Computed values

ordered AgGaSe$_{0.5}$S$_{1.5}$ in C2 by r²SCAN shifted to the HSE06 gap -> real part of the refractive index at 589 nm with the electric field 21° off the a axis 2.68, refractive index n$_{b}$ at 589 nm 2.72, principal refractive index at 589 nm (axis inclined 49° to c) 2.77
Na$_{9}$LuSi$_{4}$S$_{12}$ in C2 by DFT-r2SCAN -> cell volume per atom 21.2 Å³/atom
Cs$_{2}$RbPuF$_{6}$ in Fm$\bar{3}$m by DFT-r2SCAN -> ΔH$_{f}$ -3.39 eV atom⁻¹
Sc5SiSe5 in C2/m by DFT-r2SCAN -> imaginary dielectric function ε$_{2}$ (interband only) at 3 eV 9.1, imaginary dielectric function ε$_{2}$ (interband only) at 5 eV 7.0
Sc2Te3 in C2/m by r²SCAN+rVV10 shifted to the HSE06 gap -> RI (λ = 589 nm, ⊥ ab plane) 4.16, n (E ∥ a, λ = 589 nm) 4.50, refractive index n$_{b}$ at 589 nm 4.56
Co5(TeO3)4Cl2 in C2/c by r²SCAN+U+rVV10 -> nearest-neighbour Te–O distance 1.84 Å, nearest-neighbour Co–O distance 2.01 Å, nearest-neighbour Co–Cl distance 2.47 Å
Y$_{2}$Pt$_{2}$Zn$_{15}$ in R$\bar{3}$m by DFT-r2SCAN -> real part of the relative permittivity at 633 nm -9.6, ε″(633 nm) 16
MnScInBr$_{6}$ in P312 by DFT-HSE06 -> calculated bandgap 2.98 eV
Pt6Cu2In in P42/mnm by DFT-r2SCAN -> ΔH$_{f}$ -0.25 eV atom⁻¹
La$_{3}$ZnGa in Cmcm by DFT-r2SCAN -> Ga quadrupolar coupling magnitude 2.52 MHz, highest zero-field quadrupole resonance frequency of the Ga nuclei 1.27 MHz
In$_{3}$GaSn in P2$_{1}$/m by DFT-r2SCAN -> unscreened plasma frequency 6.93 eV, root-mean-square Fermi velocity 11.1 ×10⁵ m/s, ρ$_{0λ}$ product 12.0 ×10⁻¹⁶ Ω m², minimum plasma frequency 5.60 eV, highest plasma frequency ω$_{p}$ in any direction 7.66 eV, ρλ product along the best axis 10.1 ×10⁻¹⁶ Ω m²
Zr$_{3}$ZnGa$_{3}$ in C2/m by DFT-r2SCAN -> zinc electric field gradient (V$_{zz}$) 3.01 ×10²¹ V/m², EFG asymmetry parameter η at the Zn site 0.49, Zn quadrupolar coupling magnitude 8.88 MHz, highest zero-field quadrupole resonance frequency of the Zn nuclei 2.55 MHz
HfMnCo2 in Fm-3m by DFT-r2SCAN -> compression modulus 167 GPa
MnPd$_{8}$Ge$_{2}$ in Cm by DFT-r2SCAN -> Mn 3d partial density of states at the Fermi level per eV per Mn atom 0.19, Pd 4d partial density of states at the Fermi level per eV per Pd atom 0.29, Ge 4s partial density of states at the Fermi level per eV per Ge atom 0.080, Ge 4p partial density of states at the Fermi level per eV per Ge atom 0.46
Ba$_{2}$Pd$_{6}$AlSn in C2/m by DFT-r2SCAN -> barium electric field gradient (V$_{zz}$) 3.11 ×10²¹ V/m², EFG asymmetry parameter η at the Ba site 0.18, Ba quadrupolar coupling magnitude 17.7 MHz, highest zero-field quadrupole resonance frequency of the Ba nuclei 8.91 MHz, aluminum electric field gradient (V$_{zz}$) -4.58 ×10²¹ V/m², EFG asymmetry parameter η at the Al site 0.05
CsCu$_{2}$Cl$_{3}$ in Cmcm by DFT-HSE06 -> calculated smallest direct band-gap energy E$_{g}$,dir 3.70 eV, calculated band gap in the presence of spin-orbit coupling 3.68 eV [experiment: CsCu2Cl3 (Cmcm): optical gap 4.33 eV (film, 90 K, optical absorption)]